First-principles data

formula	space group	system	theory	remark	result	expt.
wurtzite ZnSe	-	+1.5% uniaxial strain along [11-20]	PBEsol	-	V/N 22.5 Å^3/atom	unstrained ZnSe (P63mc): volume = 22.39 Å³/atom (diffraction)
monoclinic ZrTiAs2Se2	C2/c, #15	-	PET-OMAD-S (machine-learned potential)	-	bulk modulus B_0 94 GPa	-
tetragonal HfPdCu	I4mm, #107	-	LDA	-	DOS near E_F (about ±0.2 eV) 0.412 states/eV per atom; average Fermi velocity 4.860 10⁵ m/s	-
tetragonal CrPt9Cu2	P4/mmm, #123	-	MACE-MPA-0 (machine-learned potential)	-	lowest optical phonon frequency at Γ (imaginary shown as negative) 59.39 cm^-1	-
trigonal CoAu3Sn4	P-3m1, #164	-	PBEsol	without LO-TO splitting	maximum zone-center phonon frequency (no LO-TO splitting) 236 cm^-1	-
hexagonal Sc4InSnC2	P-6m2, #187	on the lattice of Ti4InSnC2	r2SCAN	-	DOS near E_F (about ±0.2 eV) 0.272 states/eV per atom; polycrystalline shear modulus in the Voigt-Reuss-Hill approximation 94.86 GPa; polycrystalline Young's modulus (Hill) 247.1 GPa; stiffness matrix element C11 313.5 GPa; stiffness matrix element C12 166.2 GPa; stiffness matrix element C13 132.4 GPa	-
monoclinic BiIn5S2Te7	Cm, #8	-	LDA	-	DOS near E_F (about ±0.4 eV) 0.229 states/eV per atom	-
orthorhombic Ti5Co6Ni	Immm, #71	at 1.5 GPa	EAM (force field)	doubtful: it relaxed to a cell whose proportions differ from the given one's by over 8%	V/N 13.5 Å^3/atom	-
W2Ti	Cmcm	on the lattice of W2Mo	BLYP	-	DOS near E_F (about ±0.2 eV) 0.888 states/eV per atom	-
rhombohedral MgPb3Se2Te2	R3m, #160	-3% biaxial strain in the (10-10) plane, other dimensions held	r2SCAN	-	electron effective mass m* 0.22 mₑ	-
BaIrPb	P4/nmm	at 4 GPa	r2SCAN	-	power reflection coefficient at 589 nm 51.50 %; index of refraction n for 589 nm light 2.913; k at 589 nm 2.952; index of refraction n for 193 nm light 1.802; k at 193 nm 2.032	-
trigonal ordered Mg0.5Cd0.5S	P3m1, #156	-	LDA	-	lowest optical phonon frequency at Γ (imaginary shown as negative) 57.62 cm^-1	-